Simulation summary

We ran PBEsol on ZnWO4 [P2/c] (remark: without LO-TO splitting) and found that its ω_max(Γ) is 880 cm-1. Experimentally, it has a highest zone-centre phonon of 906.9 cm⁻¹ (wolframite, 298 K, highest Raman-active mode, Ag; infrared modes not listed, Raman spectroscopy).
We ran revPBE+D3 on ZnAl2O4 spinel (remark: without LO-TO splitting) and found that its ω_max(Γ) is 762 cm-1. As measured, it has a highest zone-centre phonon of 758 cm⁻¹ (single crystal, Raman).
When fluorite EuF2 is calculated with RPBE (remark: without LO-TO splitting), the ω_max(Γ) is 250 cm-1.
We ran optB86b-vdW on cubic SiP2O7 [Pa-3] (remark: without LO-TO splitting) and found that its ω_max(Γ) is 1315 cm-1. When it is measured, the highest zone-centre phonon is 1234 cm⁻¹ (cubic, polycrystal, Ag mode, Raman spectroscopy).
When 1T-ZrS2 is calculated with BEEF-vdW (remark: without LO-TO splitting), the ω_max(Γ) is 317 cm-1. In the lab, ZrS2 (P-3m1) shows a highest zone-centre phonon of 334 cm⁻¹ (1T trigonal, 300 K, micro-Raman spectroscopy).
We ran PBE+D3 on Li2GeO3 [Cmc21] (remark: without LO-TO splitting) and found that its ω_max(Γ) is 780 cm-1.
We ran r²SCAN0 on orthorhombic perovskite NdGaO3 (remark: without LO-TO splitting) and found that its ω_max(Γ) is 736 cm-1.
We ran rev-vdW-DF2 on B1 LiH (remark: without LO-TO splitting) and found that its ω_max(Γ) is 581 cm-1. As measured, LiH (Fm-3m) has a highest zone-centre phonon of 590.4 cm⁻¹ (zone-centre TO phonon).
When galena (PbS) [Fm-3m] is calculated with OFR2 (remark: without LO-TO splitting), the ω_max(Γ) is 66 cm-1. When PbS (Fm-3m) is measured, the highest zone-centre phonon is 65 cm⁻¹ (at 300 K).
When hcp Zn is calculated with vdW-DF2 (remark: it relaxed far from the starting structure; without LO-TO splitting), the ω_max(Γ) is 51 cm-1. In experiments on it, the highest zone-centre phonon is 4.57 THz, or 152 cm⁻¹ (hcp, 80 K, Γ3+ mode).
When 1T-VSe2 [P-3m1] is calculated with PBE (remark: without LO-TO splitting), the ω_max(Γ) is 341 cm-1.
When CsCl-type CsBr [Pm-3m] is calculated with r²SCAN+D4 (remark: without LO-TO splitting), the ω_max(Γ) is 72 cm-1. In the lab, it shows a highest zone-centre phonon of 76.39 cm⁻¹ (measured phonon dispersion).
We ran r²SCANh on V2AlC MAX phase (remark: without LO-TO splitting) and found that its ω_max(Γ) is 710 cm-1.
We ran HSEsol on molybdite (MoO3) (remark: without LO-TO splitting) and found that its ω_max(Γ) is 1111 cm-1. In the lab, MoO3 (Pnma) shows a highest zone-centre phonon of 995 cm⁻¹ (α, orthorhombic, powder, Raman-active modes only, Raman scattering).
We ran r²SCAN+D4 on Nb2AlC MAX phase [P6_3/mmc] (remark: without LO-TO splitting) and found that its ω_max(Γ) is 638 cm-1.
When ordered chalcopyrite ZnSnP2 is calculated with PET-OMat, harmonic, on a structure that the potential relaxed and DFT didn't (remark: without LO-TO splitting), the ω_max(Γ) is 342 cm-1.
We ran rev-vdW-DF2 on geikielite (MgTiO3) (remark: without LO-TO splitting) and found that its ω_max(Γ) is 697 cm-1. In experiments on MgTiO3 (R-3), the highest zone-centre phonon is 714 cm⁻¹ (powder, 293 K, Raman spectroscopy).
When alpha-Li2IrO3 is calculated with revPBE+D3 (remark: without LO-TO splitting), the ω_max(Γ) is 627 cm-1. When it is measured, the highest zone-centre phonon is 640 cm⁻¹ (powder, micro-Raman).
We ran PBEsol, harmonic, on the crystal relaxed again in that on FeSb2O4 [P4_2/mbc] (remark: without LO-TO splitting) and found that its ω_max(Γ) is 618 cm-1. As measured, it has a highest zone-centre phonon of 709 cm⁻¹ (polarised Raman).
When xenotime YbPO4 is calculated with r²SCAN+rVV10 (remark: without LO-TO splitting), the ω_max(Γ) is 1068 cm-1. When it is measured, the highest zone-centre phonon is 1065 cm⁻¹ (295 K, micro-Raman).
When brucite Mg(OH)2 [P-3m1] is calculated with RPBE (remark: it relaxed far from the starting structure; without LO-TO splitting), the ω_max(Γ) is 3792 cm-1. In the lab, it shows a highest zone-centre phonon of 3696 cm⁻¹ (brucite, powder, FTIR).
When skutterudite CoSb3 is calculated with HSEsol (remark: without LO-TO splitting), the ω_max(Γ) is 293 cm-1. In the lab, it shows a highest zone-centre phonon of 275 cm⁻¹ (skutterudite, highest infrared-active F_u mode, far-infrared spectroscopy).
We ran optB88-vdW on sphalerite ZnSe (remark: without LO-TO splitting) and found that its ω_max(Γ) is 198 cm-1. As measured, it has a highest zone-centre phonon of 205 cm⁻¹ (zinc blende, powder, 300 K, Raman scattering).
When B2 CsCl is calculated with HSE06+D3 (remark: without LO-TO splitting), the ω_max(Γ) is 102 cm-1. As measured, CsCl (Pm-3m) has a highest zone-centre phonon of 101 cm⁻¹ (film, far-infrared transmission).